- Cd2SeTe (Pmn21), (100) surface, 4.5 Å film: PBEsol calculated smallest direct gap 1.941 eV
- CsMgTlCl6 (P312): HSE06 calculated smallest direct gap 3.767 eV
- ZrSe2 (P-6m2): HSE06+D3 calculated smallest direct gap 1.743 eV; vs experiment: ZrSe2 (P-3m1): smallest direct gap = 1.61 eV
- tetragonal cesium lead fluoride (CsPb2F5) (I4/mmm, tetragonal), (100) surface plane, 9.4-Å-thick slab: HSEsol (remark: doubtful: the cells may differ in a second way, such as a distortion that only some of them made, so their differences needn't come from the stated change) calculated smallest direct gap 5.418 eV
- orthorhombic MgZn2S2Te (Imm2, orthorhombic): HSE12 calculated smallest direct gap 2.547 eV
- orthorhombic YFBr2 (Immm, orthorhombic), 2D sheet, 4-layer: r2SCAN calculated smallest direct gap 4.306 eV
- tetragonal titanium ruthenium nickel antimonide (Ti2RuNiSb2) (I-42d, tetragonal): HSE06 calculated smallest direct gap 0.974 eV
- rhombohedral cesium rubidium copper antimonide (Cs4RbCuSb2) (R-3m, rhombohedral), (10-10) surface plane, 9.1-Å-thick slab: r2SCAN (remark: doubtful: the gap is so narrow that the bands may be crossed or inverted) calculated smallest direct gap 0.137 eV
- rhombohedral cadmium tin selenide (CdSn3Se4) (R-3m, rhombohedral), (10-10) surface plane, 3.6-Å-thick slab: r2SCAN calculated smallest direct gap 0.551 eV
- tetragonal magnesium copper indium sulfide (Mg2CuInS4) (I-42m, tetragonal), (100) surface plane, 11.2-Å-thick slab: HSEsol calculated smallest direct gap 2.468 eV
- orthorhombic scandium palladium phosphide (ScPdP) (Pnma, orthorhombic), (001) surface plane, 3.7-Å-thick slab: HISS calculated smallest direct gap 0.485 eV
- KBiTe2 (R-3m), (11-20) surface, 4.5 Å film: PBEsol calculated smallest direct gap 1.740 eV
- rhombohedral rubidium lithium indium chloride (RbLi2InCl6) (R-3, rhombohedral), (11-20) surface plane, 12.7-Å-thick slab: r2SCAN+rVV10 calculated smallest direct gap 3.924 eV
- Cu2O3 (Fdd2): HISS calculated smallest direct gap 2.337 eV
- trigonal Sr2Ag2PBi (11-20) (P3m1, trigonal), 6.9-Å-thick slab: HISS calculated smallest direct gap 1.713 eV
- hexagonal Zn3SeTe2 (10-10) (P6_3mc, hexagonal), 7.2-Å-thick slab: HSE12 calculated smallest direct gap 2.707 eV